DFT results

## cubic AlCuBe4 (F-43m)
vdW-DF2 results
density of states within about 0.2 eV of the Fermi level: 0.133 states/eV per atom

## RhPt (P4/mmm), +0.8% biaxial strain in the (110) plane
optB88-vdW results
density of states within about 0.2 eV of the Fermi level: 1.911 states/eV per atom
energy relative to the unstrained cell: 2.101 meV/atom
mean in-plane stress, positive in tension: 2.373 GPa

## α-Ti, P = 12 GPa
DFT-PBEsol results
density of states within about 0.2 eV of the Fermi level: 0.991 states/eV per atom
mean Fermi velocity: 2.893 10⁵ m/s
Drude plasma energy (mean over directions): 4.264 eV
Drude plasma energy (in the basal plane): 4.185 eV
Drude plasma energy (along c): 4.418 eV
resistivity times mean free path, ρλ (mean over directions): 10.54 10⁻¹⁶ Ω m²
lab value: Ti (P63/mmc) at ambient pressure: plasma energy 2.52 eV (Drude fit by eye to infrared optical constants)

## TaGeSi (P3212), -1% biaxial strain in the (11-20) plane
DFT-PBEsol results
density of states within about 0.2 eV of the Fermi level: 0.369 states/eV per atom
energy relative to the unstrained cell: 4.313 meV/atom
mean in-plane stress, positive in tension: -4.662 GPa

## orthorhombic Ni5PtMn2 (Pmmm), lattice fixed to that of Mn2CoNi5
DFT-PBEsol results
density of states within about 0.2 eV of the Fermi level: 1.115 states/eV per atom
spin polarisation near the Fermi level: 19.00 %
largest spin moment on one atom: 2.958 μB

## tetragonal CoFeLa2Si2 (P-4m2), (100) biaxial strain, ε = -1%
DFT-PBE results
density of states within about 0.2 eV of the Fermi level: 0.514 states/eV per atom

## Ag3CuNi2Sn2 (P-4m2), +0.8% uniaxial strain along [100]
DFT (LDA) results
density of states within about 0.2 eV of the Fermi level: 0.464 states/eV per atom

## Ba2HfNbO6 (P4/mmm)
AM05 results
density of states within about 0.2 eV of the Fermi level: 0.239 states/eV per atom

## trigonal ZrTaCN (P3m1)
DFT-PBEsol results
density of states within about 0.2 eV of the Fermi level: 0.716 states/eV per atom
mean Fermi velocity: 2.975 10⁵ m/s

## hexagonal AlWNbC (P-6m2), P = 8 GPa
DFT-PBEsol results
density of states within about 0.2 eV of the Fermi level: 0.359 states/eV per atom

## hexagonal WNbS4 (P-6m2)
PBE+D3(BJ) results
density of states within about 0.2 eV of the Fermi level: 0.422 states/eV per atom

## tetragonal CuSe3 (P4/mmm)
PBE+D3(BJ) results
remark: doubtful
density of states within about 0.2 eV of the Fermi level: 0.361 states/eV per atom